First-principles data

HSE06 gives Al(Li) (site 1 of 3) in Li₇TaO₆ in R3 (substitution level 1/14) a calculated widest band gap in the vicinity of the Fermi level of 4.144 eV, a calculated ε(lowest unoccupied) − ε(highest occupied) of 0.000 eV, a M_tot per cell of 2 Bohr magnetons and a highest spin moment of any atom of 1.285 Bohr magnetons. HSE06 gives TiSi2C3 in Cm a calculated widest band gap in the vicinity of the Fermi level of 2.380 eV and a calculated ε(lowest unoccupied) − ε(highest occupied) of 2.380 eV. DD-RSH-CAM gives Si(Sn) in La₂Sn₂O₇ pyrochlore (substitution level 1/8) a calculated widest band gap in the vicinity of the Fermi level of 5.758 eV and a calculated ε(lowest unoccupied) − ε(highest occupied) of 5.758 eV. In experiments on undoped La2Sn2O7 (pyrochlore, Fd-3m), the band gap is 4.5 eV. r2SCANh predicts that H(F) in SrPO₃F in P2₁/c (substitution level 1/4) has a calculated widest band gap in the vicinity of the Fermi level of 7.330 eV and a calculated ε(lowest unoccupied) − ε(highest occupied) of 7.330 eV. HSE06 predicts that Cd₅S₃Se₂ in Cm has a calculated widest band gap in the vicinity of the Fermi level of 1.709 eV and a calculated ε(lowest unoccupied) − ε(highest occupied) of 1.709 eV. BEEF-vdW gives Ti substituting for V in V2OF4 in P-1 (1 in 8) (remark: doubtful) a calculated widest band gap in the vicinity of the Fermi level of 0.284 eV. HSE06 gives Al(Sn) in SnGe₅Si₂ in I-4 (substitution level 1/5) a calculated widest band gap in the vicinity of the Fermi level of 0.751 eV and a calculated ε(lowest unoccupied) − ε(highest occupied) of 0.000 eV. HSE12 gives TiSnS₄ in P222₁ a calculated widest band gap in the vicinity of the Fermi level of 2.714 eV and a calculated ε(lowest unoccupied) − ε(highest occupied) of 2.714 eV. DD-RSH-CAM predicts that SrCaSn₂Te₄ in P2/m has a calculated widest band gap in the vicinity of the Fermi level of 1.580 eV and a calculated ε(lowest unoccupied) − ε(highest occupied) of 1.580 eV. HSE06 gives Cd₅ZnSTe₅ in Pmm2 a calculated widest band gap in the vicinity of the Fermi level of 1.484 eV and a calculated ε(lowest unoccupied) − ε(highest occupied) of 1.484 eV. HSE06 predicts that neutral Vac(Ga) in GaTaO₄ in Pnc2 (24 atoms per supercell) has a calculated widest band gap in the vicinity of the Fermi level of 2.735 eV, a calculated ε(lowest unoccupied) − ε(highest occupied) of 1.546 eV, a M_tot per cell of 1.001 Bohr magnetons and a highest spin moment of any atom of 0.693 Bohr magnetons. When undoped GaTaO4 (P2/c) is measured, the band gap is 4.61 eV (powder, diffuse reflectance). LDA predicts that MgO in Ibam has a calculated widest band gap in the vicinity of the Fermi level of 3.161 eV and a calculated ε(lowest unoccupied) − ε(highest occupied) of 3.161 eV. In experiments on MgO (rock-salt, Fm-3m), the band gap is 7.8 eV (approximate). HSE06 gives N(O) (site 4 of 5) in MgZn₄O₅ in R3m (6.67% N substitution) (remark: doubtful) a calculated widest band gap in the vicinity of the Fermi level of 1.509 eV, a M_tot per cell of 1 Bohr magnetons and a highest spin moment of any atom of 0.524 Bohr magnetons. As measured, Zn0.8Mg0.2O (alloy, wurtzite, P63mc) has an optical gap of 3.75 eV (film, 300 K, nominal composition, Mg fraction 0.1725 by EDX, Tauc plot of absorption). HSE06 gives CaMgSb₂ in Pmmn (remark: doubtful: the k-points may have missed a band edge, or a crossing of bands) a calculated widest band gap in the vicinity of the Fermi level of 0.248 eV and a calculated ε(lowest unoccupied) − ε(highest occupied) of 0.248 eV. r2SCAN gives Al(In) in Cu₂InGaTe₄ in I-42m (substitution level 1/4) a calculated widest band gap in the vicinity of the Fermi level of 0.263 eV and a calculated ε(lowest unoccupied) − ε(highest occupied) of 0.263 eV. When Cu2InGaTe4 (alloy, I-42d) is measured, the band gap is 1.27 eV (film, optical absorption). r2SCAN predicts that K(Cs) in CsMg₂Zn₂As₃ in P-4m2 (substitution level 1/4) has a calculated widest band gap in the vicinity of the Fermi level of 1.334 eV and a calculated ε(lowest unoccupied) − ε(highest occupied) of 1.334 eV. HSE06 gives neutral Vac(As) (site 3 of 3) in Al₇P₃As₃Sb in Imm2 (28 atoms per supercell) a calculated widest band gap in the vicinity of the Fermi level of 0.451 eV and a calculated ε(lowest unoccupied) − ε(highest occupied) of 0.000 eV. rVV10 gives Bi(Se) (site 6 of 6) in InSe₃ in P1 (4.17% Bi substitution) a calculated widest band gap in the vicinity of the Fermi level of 0.335 eV and a calculated ε(lowest unoccupied) − ε(highest occupied) of 0.000 eV. r2SCAN+D3(BJ)-ATM+SOC gives Mg₂Hg₃Zn₂Te₇ in Cm a calculated widest band gap in the vicinity of the Fermi level of 0.736 eV and a calculated ε(lowest unoccupied) − ε(highest occupied) of 0.736 eV. PBEsol predicts that Br(At) in Fr₂LiYAt₆ in I4/mmm (substitution level 1/18) has a calculated widest band gap in the vicinity of the Fermi level of 2.526 eV and a calculated ε(lowest unoccupied) − ε(highest occupied) of 2.526 eV. SOGGA predicts that Mg₂V₂O₇ in C2/m has a calculated widest band gap in the vicinity of the Fermi level of 2.658 eV and a calculated ε(lowest unoccupied) − ε(highest occupied) of 2.658 eV. HSE06 predicts that As(S) (site 2 of 6) in Mg₃Cd₄S₆Se in Cm (substitution level 1/12) (remark: doubtful) has a calculated widest band gap in the vicinity of the Fermi level of 1.307 eV. PBEsol predicts that Ta substituting for Sc in thortveitite (Sc2Si2O7) in C2/m (1 in 6) (remark: doubtful: the moment doesn't fit the electron count, so bands are partly filled on this k-mesh) has a calculated widest band gap in the vicinity of the Fermi level of 3.966 eV and a calculated ε(lowest unoccupied) − ε(highest occupied) of 0.000 eV. r2SCAN+D3(BJ)-ATM predicts that O(F) (next to 1 Al) in weberite (Na₂MgAlF₇) (substitution level 1/28) (remark: doubtful) has a calculated widest band gap in the vicinity of the Fermi level of 3.964 eV. PBEsol+D3(BJ) gives a neutral Se vacancy in Rb4SeTe in R-3m (24-atom cell) a calculated widest band gap in the vicinity of the Fermi level of 1.098 eV and a calculated ε(lowest unoccupied) − ε(highest occupied) of 0.391 eV. TASK predicts that neutral Vac(Ga) in In₂GaP₃ in Pmn2₁ (24 atoms per supercell) has a calculated widest band gap in the vicinity of the Fermi level of 0.263 eV and a calculated ε(lowest unoccupied) − ε(highest occupied) of 0.000 eV. HSE06 gives La substituting for Mg (site 2 of 2) in Mg3CdZn2O6 in P-4m2 (1 in 12) a calculated widest band gap in the vicinity of the Fermi level of 2.291 eV and a calculated ε(lowest unoccupied) − ε(highest occupied) of 0.000 eV. HSE06 gives In substituting for Sn in Zn2Sn2AsSb3 in C2 (1 in 8) a calculated widest band gap in the vicinity of the Fermi level of 0.347 eV and a calculated ε(lowest unoccupied) − ε(highest occupied) of 0.000 eV. PBEsol+D3 gives S(O) (site 3 of 4) in BaGa₄O₇ in C2/c (substitution level 1/14) a calculated widest band gap in the vicinity of the Fermi level of 2.420 eV and a calculated ε(lowest unoccupied) − ε(highest occupied) of 2.420 eV. GW (G0W0 from r2SCAN) predicts that CaGa₂As₂ in P6₃/mmc has a calculated widest band gap in the vicinity of the Fermi level of 0.521 eV and a calculated ε(lowest unoccupied) − ε(highest occupied) of 0.521 eV. r2SCAN gives Sc₂GeSe₄ in I4₁/amd a calculated widest band gap in the vicinity of the Fermi level of 0.880 eV and a calculated ε(lowest unoccupied) − ε(highest occupied) of 0.880 eV. HSE06 predicts that Ag(Si) in zircon (ZrSiO₄) (substitution level 1/6) has a calculated widest band gap in the vicinity of the Fermi level of 3.138 eV, a calculated ε(lowest unoccupied) − ε(highest occupied) of 1.904 eV, a M_tot per cell of 1 Bohr magnetons and a highest spin moment of any atom of 0.367 Bohr magnetons. Measurements on undoped ZrSiO4 (body-centred tetragonal, I41/amd) find a band gap of 6.5 eV (approximate experimental value).